Benchmark for Na2Fe(HPO3)2 (Pnma)

### Volume
| source | value | notes |
|---|---|---|
| r2SCAN+U | 11.66 Å³/atom | calculated |
| expt. | 11.67 Å³/atom | diffraction |